DFT results

Bi2Cs3I6Cl3 (space group #164) was studied in vdW-DF2, where its unit-cell parameter a equals 8.514 Å and its unit cell dimension c equals 10.309 Å. Experiment gives it a = 8.244, c = 10.034 Å (trigonal layered <111> halide perovskite, 300 K, synchrotron powder XRD refinement). pyrite-type manganese disulphide was studied in BEEF-vdW, where its unit-cell parameter a equals 6.109 Å. Experiment gives it a = 6.108 Å (pyrite, 343 K). full-Heusler TiRu2Si was studied in HSEsol, where its unit-cell parameter a equals 5.900 Å. In the lab, it shows a = 5.96 Å (L2_1, powder, XRD Rietveld refinement). K4GeP4S12 (space group #15) was studied in hybrid DFT (HSE06), where its unit-cell parameter a equals 12.688 Å, its b-axis lattice constant equals 8.122 Å, its unit cell dimension c equals 23.596 Å and its lattice angle β equals 101.63 deg. Within B3LYP, the Ti-Au compound TiAu2 (space group #139) is found to have a unit-cell parameter a of 3.507 Å and a unit cell dimension c of 8.754 Å. As measured, it has a = 3.43 Å. trigonal tellurium was studied in revPBE, where its unit-cell parameter a equals 4.733 Å and its unit cell dimension c equals 5.916 Å. In experiments on it, a = 4.45, c = 5.93 Å (298 K). Within rVV10, filled skutterudite Fe4LaSb12 is found to have a unit-cell parameter a of 9.296 Å. In the lab, it shows a = 9.139 Å (filled skutterudite). Within rVV10, Cr2GaC (chromium gallium carbide) (space group #194) is found to have a unit-cell parameter a of 2.896 Å and a unit cell dimension c of 12.560 Å. Experiment gives it a = 2.885, c = 12.606 Å (295 K, powder XRD). Within rev-vdW-DF2, Li3N (trilithium nitride) (space group #191) is found to have a unit-cell parameter a of 3.623 Å and a unit cell dimension c of 3.859 Å. In the lab, it shows a = 3.648, c = 3.875 Å (α). ErCl3 (erbium trichloride) (space group #12) was studied in RPBE, where its unit-cell parameter a equals 7.024 Å, its b-axis lattice constant equals 12.161 Å, its unit cell dimension c equals 7.654 Å and its lattice angle β equals 107.58 deg. Within DFT (LDA), hexagonal close-packed elemental ruthenium is found to have a unit-cell parameter a of 2.675 Å and a unit cell dimension c of 4.223 Å. When it is measured, a = 2.7, c = 4.28 Å (hcp, 298 K). InLa4SbS9 (space group #92) was studied in HSE06+D3, where its unit-cell parameter a equals 10.121 Å and its unit cell dimension c equals 27.934 Å. As measured, it has a = 10.273, c = 28.312 Å (293 K, diffraction). Within AM05, bcc elemental chromium is found to have a unit-cell parameter a of 2.811 Å. Measurements on it find a = 2.89 Å (bcc). Within vdW-DF3-opt2, zabuyelite (dilithium carbonate) is found to have a unit-cell parameter a of 8.372 Å, a b-axis lattice constant of 4.989 Å, a unit cell dimension c of 6.119 Å and a lattice angle β of 114.83 deg. As measured, it has a = 8.361, b = 4.977, c = 6.196 Å (298 K, neutron powder diffraction, on the paper's own axes). Within optB86b-vdW, AuSe (gold monoselenide) (space group #12) is found to have a unit-cell parameter a of 8.092 Å, a b-axis lattice constant of 3.744 Å, a unit cell dimension c of 6.429 Å and a lattice angle β of 107.63 deg. Experimentally, it has a = 8.363 Å (powder X-ray diffraction, on the paper's own axes). the Pd-Zr-Ga compound Pd2ZrGa (space group #225) was studied in optB86b-vdW, where its unit-cell parameter a equals 6.413 Å. Experimentally, it has a = 6.375 Å (polycrystal, powder XRD).